orthorhombic SmMnO3: theory against experiment

Highest zone-center phonon (calculated without LO-TO splitting)
- calculated, r²SCAN+U: 616 cm⁻¹
- lab: 606.6 cm⁻¹ (polarized micro-Raman at room temperature)

Volume
- calculated, PBE+U: 12.19 Å³/atom
- calculated, r²SCAN: 11.71 Å³/atom
- calculated, r²SCAN+U: 11.81 Å³/atom
- lab: 11.75 Å³/atom (diffraction)
- lab: 11.78 Å³/atom (diffraction)
- lab: 11.66 Å³/atom (296 K, diffraction)
- lab: 11.73 Å³/atom (diffraction)

Curie-Weiss temperature
- calculated, r²SCAN+U fit to orders: 209 K
- lab: -15 K (approximate, linear region near 70 K only)

Bulk modulus
- calculated, r²SCAN: 163 GPa
- calculated, r²SCAN+U: 164 GPa
- lab: 149 GPa (orthorhombic perovskite, 300 K, synchrotron powder XRD in diamond anvil cell)